Task: estimate the DFT-PBEsol result for Mn on the Al site (Mn_Al) in monoclinic ordered Ga0.75Al0.25N (Pm) (sublattice concentration 1/4).
Answer: substitution energy E_sub 3.73 eV

Q: What does PET-MAD-S 1.6 (machine-learned potential) give for a neutral N vacancy (V_N) (next to 4 In and 2 Y) in tetragonal InN2Y (P4/mmm) (32-atom supercell, referenced to the pure elements)?
A: The ΔE_f is 1.29 eV.

Task: estimate the DFT-PBEsol result for B on the C site (B_C) (site 1 of 3) in monoclinic CNNb2 (Pm) (sublattice concentration 1/6).
Answer: DOS within ~0.4 eV of E_F 0.421 states/eV per atom

Task: estimate the RPBE result for a neutral As vacancy (V_As) (site 3 of 3) in trigonal Al5As6In (P-3m1) (cell size N_atoms = 36).
Answer: DOS within ~0.4 eV of E_F 0.242 states/eV per atom

Task: estimate the DFT-PBE result for monoclinic Sc2Sn2Te5 (Cm).
Answer: directional harmonic mean hole mass ⟨1/m_h*⟩⁻¹ 0.209 m_0, G_VRH 21.48 GPa, Young's modulus (Voigt–Reuss–Hill average) 53.41 GPa, highest Gamma-point phonon wavenumber of the calculated cell 204.0 cm⁻¹, Poisson's ratio (Hill) 0.243 and longitudinal sound speed in the polycrystalline material 3.383 km/s

Q: What does DFT-PBEsol give for the (11-20) hexagonal CMoNTa surface (P-6m2) (5.8-Å-thick slab)?
A: The surface energy γ is 2.84 J/m^2.

Task: estimate the DFT-PBE result for trigonal ordered Na0.5Li0.5S (P3m1).
Answer: mean atomic volume 19.8 Å^3/atom

Task: estimate the DFT-PBEsol result for the (010) orthorhombic MnNb surface (Cmmm) (6.7-Å-thick slab).
Answer: avg. NN distance r_NN 2.547 Å, geometric slab thickness excluding atomic radii 4.730 Å and minimum atomic pair distance r_min 2.516 Å

Task: estimate the DFT (r2SCAN) result for As on the S site (As_S) in a sheet of S2Zr (doped with 12.5% arsenic, biaxially strained in-plane by +1%).
Answer: work function Φ 6.37 eV

Q: What does DFT-PBE give for a neutral O vacancy (next to 2 Ta and 1 W) in WTaO4 (P-421m) (24-atom cell) (remark: doubtful: the cell isn't fully relaxed)?
A: The DOS within ~0.4 eV of E_F is 0.383 states/eV per atom.

Q: What does DFT (r2SCAN) give for Cu substituting for Co in Fe2CoNi (P4/mmm) (25% Cu)?
A: The DOS within ~0.4 eV of E_F is 0.878 states/eV per atom, the spin polarization P close to the Fermi level is -68.57 %, the total magnetization of the cell is 32.52 Bohr magnetons and the highest spin moment of any atom is 3.063 Bohr magnetons.

Q: What does DFT (LDA) give for orthorhombic BiMg2O12Sb3 (Cmm2) (remark: doubtful: it includes the strain energy of another functional's geometry)?
A: The E_form is -2.03 eV atom⁻¹.

Q: What does HSE06@PBE give for the (100) orthorhombic IrSbTe surface (Pca2_1) (12.8-Å-thick slab)?
A: The theoretical smallest valence-to-conduction band gap at the same k-point is 0.775 eV.

Q: What does PBE+D3(BJ) give for a two-dimensional (2D) nanosheet of skippenite (Bi2Se2Te) (R-3m) (N = 3 layers)?
A: The theoretical band gap is 0.64 eV.
As measured, bulk Bi2Se2Te (alloy, R-3m) has a band gap of 0.25 eV (ARPES at 10-80 K).

Task: estimate the SevenNet-0 (machine-learned potential) result for a neutral Zn vacancy (V_Zn) (site 2 of 6) in trigonal S2SeZn3 (P3m1) (36-atom supercell, referenced to the pure elements).
Answer: ΔE_f 2.87 eV

Q: What does DFT-PBEsol give for a neutral monovacancy (V_Ge) in diamond-cubic Ge (cell size N_atoms = 32)?
A: The mean outward relaxation of the nearest neighbours around the defect is -0.400 Å and the displacement d_max of the most displaced host atom is 0.400 Å.

Task: estimate the DFT (LDA) result for a neutral S vacancy (V_S) (site 1 of 3) in trigonal ordered MoS1.5Te0.5 (P3m1) (cell size N_atoms = 24).
Answer: theoretical occupied-unoccupied gap 0.000 eV

Q: What does DFT (LDA) give for the (11-20) surface of BaAlSi (P-6m2) (8.6 Å film)?
A: The DOS within ~0.2 eV of E_F is 0.619 states/eV per atom.

Task: estimate the PBE+D3(BJ) result for a neutral Bi vacancy (site 3 of 3) in nevskite (BiSe) (P-3m1) (36-atom cell).
Answer: mean outward relaxation of the nearest neighbours around the defect 0.035 Å and displacement d_max of the most displaced host atom 0.214 Å

Task: estimate the optB88-vdW result for orthorhombic CNb2Si4Ta3 (Imm2).
Answer: mean atomic volume 15.9 Å^3/atom

Task: estimate the DFT-PBE result for the (010) orthorhombic AlAsGaP surface (Pmc2_1) (13.6-Å-thick slab).
Answer: E_vac − E_VBM 5.01 eV

Task: estimate the DFT-PBEsol result for P substituting for Te (next to 3 Mg and 1 Zn) in MgZnTe2 (P3m1) (1 in 18).
Answer: substitution energy E_sub 1.55 eV

Q: What does DFT-PBE give for tetragonal HfO6Pb2Ru (P4/mmm) (remark: doubtful)?
A: The total magnetic moment per atom is 0.20 Bohr magnetons per atom.

Task: estimate the r²SCAN+D3(BJ) result for a two-dimensional (2D) nanosheet of tetragonal BaF4Sn (P4/nmm) (1 monolayer).
Answer: E_vac − E_VBM 5.92 eV